At the HSE06@PBE level, ordered Al0.5Ga1.5O3 (Cm) shows a theoretical band-gap energy of 4.2 eV. In the lab, Al0.5Ga1.5O3 (alloy, monoclinic beta, C2/m) shows a band gap of 5.15 eV (film, XPS energy loss onset).